formula; symmetry; case; experiment; functional; remark; result
TiMnFeGa; P-43m; -; -; r²SCAN; doubtful; "crystallographic density D_x 6.918 g/cm³; average nearest-neighbour interatomic distance 2.575 Å; a-axis length 6.030 Å; ⟨d⟩ from the Ti site to its 8 NNs 2.612 Å"
TiMn4Al; F-43m; -; -; r²SCAN; -; density of states within about 0.2 eV of the Fermi energy 1.207 states/eV per atom
Zr3NiGe2Si2; Pmm2; at 10 GPa; -; r²SCAN; -; density of states within about 0.2 eV of the Fermi energy 0.341 states/eV per atom
yttrium palladium germanide (YPd5Ge2); Immm; -; -; vdW-DF3-opt2; -; calculated band gap 0.00 eV
Ni3Te4; R-3m; at 10 GPa; -; r²SCAN; -; density of states within about 0.2 eV of the Fermi energy 0.628 states/eV per atom
C14H9I; Pnma; -; volume 11.48 Å³/atom (293 K, diffraction); vdW-DF3-opt1; -; cell volume per atom 10.7 Å³/atom
Sn3Ge3Se5Te; P4mm; -0.8% biaxial strain parallel to (001); -; HSE; -; cell volume per atom 25.6 Å³/atom
In4AlN4Sb; R3m; -2% biaxial strain parallel to (0001); -; GGA-PBEsol; -; "density of states within about 0.2 eV of the Fermi energy 0.159 states/eV per atom; total energy per atom referenced to zero strain 9.690 meV/atom; mean in-plane stress σ_∥ (positive = tensile) -4.422 GPa"